Calculated properties

Formula; Space group; Theory; Volume [Å³/atom]; experimental value
tetragonal SrYAu2; P4/mmm; DFT-r2SCAN; 25.3; -
Mn2Ni3Pt2; C2/m; DFT-r2SCAN; 12.9; -
GeB2O5; P1; r2SCAN+rVV10; 12.6; -
monoclinic LaCuAg2; C2/c; DFT-r2SCAN; 20.9; -
C21H16O; P-1; r2SCAN+rVV10; 9.3; -
Rh5Pt3; Cmmm; DFT-r2SCAN; 14.3; -
tetragonal Cu2PaF8; I-42m; DFT-r2SCAN; 12.8; -
tetragonal Hf2AgAu3; P4mm; DFT-r2SCAN; 18.4; -
monoclinic Au5Ge2Sb2; C2/m; DFT-r2SCAN; 22.6; -
monoclinic NH4FeBP2O8(OH); P21/c; r2SCAN+U; 9.8; volume = 9.70 Å³/atom (293 K, diffraction)
monoclinic RbLu(SeO4)2; C2/m; DFT-r2SCAN; 17.9; -
trigonal Y3Bi2P; P-3m1; r2SCAN+rVV10; 28.0; -
triclinic NaBiH2F8; P-1; r2SCAN+rVV10; 12.6; -
cubic K4LiNp3O12; Im-3m; DFT-r2SCAN; 15.3; -
HfZrTiNi4As4; Pm; DFT-r2SCAN; 15.5; -
hexagonal TbBr3; P63/mmc; r2SCAN+rVV10; 37.6; -
monoclinic Na2CeSnSe4; P2/m; r2SCAN+rVV10; 26.1; -
RaCrS2; P4/nmm; r2SCAN+rVV10; 25.0; -
Y8Bi3Te4Se; R-3m; r2SCAN+rVV10; 29.1; -
tetragonal MgPt5Bi; P4/mmm; DFT-r2SCAN; 17.6; -
tetragonal TaAuAl; I4mm; DFT-r2SCAN; 16.5; -
Sc2Ag4Zn3; Fmmm; DFT-r2SCAN; 17.0; -
tetragonal Pd5Au4In; P4/mmm; DFT-r2SCAN; 16.5; -
Zr3Ti3Ge2P; P-62m; DFT-r2SCAN; 17.5; -